Q: What does DFT (r2SCAN) give for half-Heusler HoNiBi(110) surface (4.5 Å thick)?
A: The net moment is 1.33 μB per atom.

Task: estimate the hybrid DFT (HSE06) result for triclinic Ag2PdCoF6(110) surface [P-1] (12.8 Å thick).
Answer: net moment 0.30 μB per atom

Task: estimate the LDA+SOC result for a (0001) film of HfTa2Nb2 (about 10 Å thick (on the ordered crystal's own axes), with V for the outermost Ta).
Answer: net moment 0.25 μB per atom

Q: What does hybrid DFT (HSE06) give for tetragonal Zr4MnRh3(110) surface [P4/mmm] (11.4 Å thick)?
A: The net moment is 0.32 μB per atom.

Q: What does DFT-PBEsol give for hexagonal Fe6Ge2P [P-62m]?
A: The net moment is 1.27 μB per atom.

Q: What does hybrid DFT (HSE06) give for orthorhombic BaSrCu6O8 [Immm] (remark: doubtful)?
A: The net moment is 0.12 μB per atom.

Q: What does DFT (r2SCAN) give for tetragonal Ir2Co3(110) surface [I4/mmm] (5.6 Å thick)?
A: The net moment is 1.42 μB per atom.

Q: What does hybrid DFT (HSE06) give for trigonal CoCu2Al3(11-20) surface [P3m1] (6.8 Å thick)?
A: The net moment is 0.27 μB per atom.

Q: What does DFT (r2SCAN) give for rhombohedral RbEuS2(11-20) surface [R-3m] (4.1 Å thick)?
A: The net moment is 1.50 μB per atom.

Task: estimate the DFT-PBEsol result for hexagonal UCoAl [P-62m] (remark: doubtful).
Answer: net moment 0.32 μB per atom

Task: estimate the DFT-PBEsol result for a slab cut parallel to the (100) plane of NbNi8 (approximately 11 Å thick, {110} in cubic notation, with cobalt replacing the outermost nickel).
Answer: net moment 0.53 μB per atom

Task: estimate the r2SCAN+rVV10 result for trigonal BaNiO2 [P3121].
Answer: net moment 0.50 μB per atom

Task: estimate the BEEF-vdW result for tetragonal TiAu2Cu(110) surface [P4/mmm] (4.2 Å thick) (remark: doubtful).
Answer: net moment 0.27 μB per atom

Task: estimate the HSE12 result for the (010) surface of CrCoP [Pnma] (3.5 Å film).
Answer: net moment 1.67 μB per atom

Q: What does hybrid DFT (HSE06) give for tetragonal Zr3RuFe2(101) surface [P4/mmm] (12.0 Å thick)?
A: The net moment is 0.39 μB per atom.

Task: estimate the DFT (LDA) result for hexagonal FeNi2 [P-62m].
Answer: net moment 1.32 μB per atom
Experimentally, FeNi2 (alloy, Fm-3m) has a saturation moment per atom of 1.444 μB (2 K, SQUID).

Q: What does PBEsol+SOC give for a free-standing 2D crystal of orthorhombic Co2Te2ClBr [Pmm2] (thickness 1 layer)?
A: The net moment is 0.00 μB per atom.

Q: What does DFT (r2SCAN) give for monoclinic Co2PtNi6 [C2/m]?
A: The net moment is 0.96 μB per atom.

Task: estimate the DFT (r2SCAN) result for the (001) surface of CoCu8 [I4/mmm] (7.1 Å film).
Answer: net moment 0.21 μB per atom

Task: estimate the DFT (LDA) result for the (110) surface of FePtCu [Imm2] (8.6 Å film).
Answer: net moment 1.07 μB per atom

Task: estimate the DFT-PBEsol result for tetragonal V4Fe4Ir5(100) surface [I4/m] (9.4 Å thick) (remark: doubtful).
Answer: net moment 0.41 μB per atom

Q: What does DFT (LDA) give for VAu3 [Pm-3m]?
A: The net moment is 0.83 μB per atom.

Task: estimate the N12 result for tetragonal MnPd4(110) surface [I4/m] (8.6 Å thick) (remark: not the ground state).
Answer: net moment 0.96 μB per atom

Task: estimate the DFT (r2SCAN) result for trigonal Li2NiO2(0001) surface [P-3m1] (4.9 Å thick).
Answer: net moment 0.40 μB per atom